Computed values

Li2BaCaAs2 [P-3m1] was studied in vdW-DF3-opt2, where its formation energy from the elements equals -1.09 eV atom⁻¹.
Within DFT-LDA, Pb3O4 [Pbam] is found to have a volume of 15.8 Å³/atom. When Pb3O4 (P42/mbc) is measured, the volume is 18.20 Å³/atom (293 K, diffraction).
AlAgTe2 [I-42d] was studied in PBEsol on HSE06 bands with spin–orbit coupling, where its orientation-averaged electron mobility at 300 K equals 1241 cm² V⁻¹ s⁻¹, its electron mobility in the ab plane at 300 K equals 1220 cm² V⁻¹ s⁻¹, its electron mobility μe in the c direction at 300 K equals 1282 cm² V⁻¹ s⁻¹, its hole mobility at 300 K averaged over x, y and z equals 192.4 cm² V⁻¹ s⁻¹, its hole mobility within the (001) plane at 300 K equals 162.4 cm² V⁻¹ s⁻¹ and its mobility of holes in the c direction at 300 K equals 252.3 cm² V⁻¹ s⁻¹.
RuPt2Li [P4/mmm] was studied in DFT-LDA (remark: doubtful: it includes the strain energy of another functional's geometry), where its formation energy from the elements equals -0.18 eV atom⁻¹.
Within rVV10, Bi2BaO4 [C2/m] (+2.4% equibiaxial strain in (100), other strain components zero) is found to have a ΔE vs. the undeformed cell of 5.764 meV atom⁻¹ and a mean in-plane normal stress in the tension-positive convention of 1.855 GPa.
InAl4P3As2 [R3m] (at 1.5 GPa) was studied in MGGAC, where its computed smallest direct gap equals 2.995 eV.
Within MACE-MPA-0 (machine-learned potential), Hf2Sc2O5Se2 [I4/mmm] is found to have a GH of 49.00 GPa, a VRH-averaged elastic modulus E of 130.8 GPa, a c11 of 215.8 GPa, a c12 of 71.65 GPa, a c13 of 103.1 GPa and a c33 of 202.2 GPa.
Zn2Co2Ge [P-3m1] was studied in SevenNet-0 (machine-learned potential), where its c44 equals 34.53 GPa, its Poisson's ratio (Voigt–Reuss–Hill average) equals 0.344, its longitudinal acoustic velocity (polycrystalline average) equals 4.555 km/s, its polycrystalline shear wave velocity equals 2.224 km/s and its Debye characteristic temperature from elastic data equals 310.3 K.